Compound	Space group	System	Functional	Remark	V/N [A^3/atom]	experimental value
Pd9ScMg2	R-3m	at p = 12 GPa	r2SCAN	-	16	-
ScTaCoZn	P4mm	-	PBEsol	-	15	-
VBPO	P4/nmm	-	PBEsol	-	12	-
PdU2C2	I4/mmm	-	PBEsol	-	15	-
NpPt	Cmcm	+3% biaxial strain in the (001) plane	r2SCAN	-	24	-
CoFeF6	R-3	-	r2SCAN	-	12	-
ordered Sr0.5Ca0.5Sn0.5Ge0.5Se2	P-1	-	r2SCAN	-	28	-
InS (indium(II) sulfide)	Pnnm	-	r2SCAN	-	25	volume = 23.29 Å³/atom (diffraction)
Nb (columbium)	Im-3m	(110) in-plane biaxial strain of +1.6%	GFN1-xTB (tight binding)	-	19	unstrained Nb (Im-3m): volume = 17.98 Å³/atom (diffraction)
K5HBr4	R-3m	-	PBEsol	-	33	-
SnNiTmLi	F-43m	-	PBEsol	-	17	-
MnNi2Sb	Pm-3m	(001) in-plane biaxial strain of -2.4%	PBEsol	-	14	unstrained MnNi2Sb (Fm-3m): volume = 13.50 Å³/atom (diffraction)
C26H26S2	P-1	at p = 2 GPa	HSE06+D3(BJ)	doubtful: the cell isn't fully relaxed	8	C26H26S2 (P-1) at ambient pressure: volume = 9.44 Å³/atom (120 K, diffraction)
NiCo2Fe5	Cmm2	uniaxial strain ε = -1% along [100]	PET-OMat-S (machine-learned potential)	-	11	-
AlCuTi4	P4/mmm	(110) in-plane biaxial strain of +0.75%	EAM (force field)	-	17	-
Al3ReTi2Sc2	I-4m2	-	HSE06	-	17	-